First-principles data

## ZrNiGa (P-62m), Hf substituting for Zr (Hf_{Zr}), sublattice concentration 1/9
N12 results
DOS within ~0.4 eV of EF: 0.522 states/eV per atom

## TiNbV4 (F-43m), Ta substituting for Nb (Ta_{Nb}), sublattice concentration 1/4
DFT-r2SCAN results
substitutional energy: -0.2 eV

## BaLaSb (I4/mmm), Bi substituting for Sb (Bi_{Sb}), sublattice concentration 1/10
DFT-r2SCAN results
DOS within ~0.4 eV of EF: 1.056 states/eV per atom

## Au3Cu7Ga4 (P-1), neutral Ga vacancy defect (Vac_{Ga}) (next to 4 Au and 6 Cu), periodic cell with 28 atoms
MS-B86bl results
DOS within ~0.4 eV of EF: 0.311 states/eV per atom

## Ti2VCN2(110) surface (I4/mmm), 8.3 Å slab
DFT-r2SCAN results
DOS within ~0.2 eV of EF: 0.474 states/eV per atom

## KCdFBrCl (Pm)
DFT-r2SCAN results
average electron effective mass: 0.47 m_e

## ordered Hg0.75Zn0.25S (P-43m), Cd substituting for Zn (Cd_{Zn}), sublattice concentration 1/4
DFT-PBEsol results
substitutional energy: 0.3 eV

## Cd2GeAs4 (Pnma), Cu substituting for Ge (Cu_{Ge}), sublattice concentration 1/4
BEEF-vdW results
calculated occupied-unoccupied gap: 0.000 eV

## Sr3Ag2Ga7 (C2/m), neutral Ag vacancy defect (Vac_{Ag}), periodic cell with 36 atoms
DFT-r2SCAN results
DOS within ~0.4 eV of EF: 0.374 states/eV per atom

## SnGeIn4Te8 (C2/m), sheet, 2 layers
optB88-vdW results
remark: doubtful: the gap is so narrow that the bands may be crossed or inverted
calculated lowest direct bandgap: 0.291 eV

## NiNb2S4Se2 (C2/m)
r2SCAN+D3(BJ) results
cell volume per atom: 20 Å³/atom

## In5Sn (R32), (10-10) surface, 4.9 Å film
DFT-PBEsol results
E_vac − EF: 4.2 eV

## BaNiCu2(11-20) surface (R-3m), 6.2 Å slab
DFT-HSE06 results
calculated band-gap energy: 0.0 eV

## Y2ZnAl(110) surface (P4/mmm), 10.0 Å slab
DFT-PBEsol results
E_surf: 1.2 J/m2

## α-molybdenum(IV) telluride, La substituting for Mo (La_{Mo}), sublattice concentration 1/8
DFT (LDA) results
remark: doubtful: it includes the strain energy of another functional's geometry
substitutional energy: 0.6 eV

## Li2CuSn2, (001) film, ≈10 Å thick, Li → Ag substitution at the outermost Li sites
DFT-PBEsol results
remark: doubtful
DOS within ~0.2 eV of EF: 0.409 states/eV per atom

## In2GaPSb2(100) surface (I-4m2), 10.9 Å slab
HISS results
remark: doubtful: it includes the strain energy of another functional's geometry
E_surf: 0.6 J/m2

## In7AlAs8 (I-4m2), neutral In vacancy (site 1 of 3), 32-atom cell, from the pure elements
DFT-HSE06 results
remark: doubtful: it includes the strain energy of another functional's geometry
E_form: 4.3 eV

## Zr2O (P-3m1)
DFT-r2SCAN results
unit-cell parameter a: 3.275 Å
lattice constant c: 5.197 Å

## MoPt9In2 (P4/mmm)
optB88-vdW results
DOS within ~0.4 eV of EF: 0.635 states/eV per atom

## BeY3CrS7 (P63), neutral S vacancy defect (Vac_{S}) (site 3 of 3), 24 atoms per supercell, pure elements as reference
DFT-r2SCAN results
remark: not the ground state
E_form: 3.1 eV

## Pt2GeSn (Pmmn)
MS-B86bl results
DOS within ~0.2 eV of EF: 0.362 states/eV per atom

## RaCd2Sb2 (P-3m1), Ag substituting for Cd (Ag_{Cd}), sublattice concentration 1/12
DFT-r2SCAN results
calculated occupied-unoccupied gap: 0.000 eV

## ordered AlP0.8Sb0.2 (Imm2)
GFN1-xTB (tight binding) results
polycrystalline shear wave velocity: 3.443 km/s
Debye characteristic temperature from elastic data: 408.7 K

## Ti12Mo2FeNi (Cmmm)
EAM (force field) results
polycrystalline shear modulus in the Voigt-Reuss-Hill approximation: 40.80 GPa
Hill Young's modulus EH: 110.4 GPa
maximum zone-centre phonon frequency ω_max of the modelled cell: 305.0 cm^-1
ΔE_mix vs. I4/mmm Ti6MoFe and I4/mmm Ti6MoNi: 0.053 meV atom⁻¹
Poisson's ratio (Voigt–Reuss–Hill average): 0.353
isotropic aggregate VP: 5.697 km/s

## ordered Si0.5Ge0.5 (Cm)
MACE-MPA-0 (machine-learned potential) results
ΔEf: 0.0 eV per atom

## SrAuP(11-20) surface (P-6m2), 6.4 Å slab
r2SCAN+SOC results
ionisation energy: 3.8 eV

## Mn3P (Cmcm)
DFT-PBEsol results
remark: not the ground state
cell volume per atom: 11 Å³/atom
observed: Mn3P (I-4): volume = 12.13 Å³/atom (diffraction)

## Ba3Au4 (R-3), neutral Au vacancy defect (Vac_{Au}) (site 2 of 3), gold-rich, 28 atoms/cell
PET-OMAD-S (machine-learned potential) results
E_form: 0.5 eV

## Hf2PdP2(11-20) surface (P63/mmc), 7.8 Å slab
DFT-r2SCAN results
DOS within ~0.2 eV of EF: 0.349 states/eV per atom

## K2YO6I (Fm-3m), (110) surface, 8.7 Å film
r2SCAN+D3(BJ) results
calculated band-gap energy: 2.0 eV

## Ga3B2NP4(11-20) surface (R3m), 6.9 Å slab
WC results
calculated band-gap energy: 0.9 eV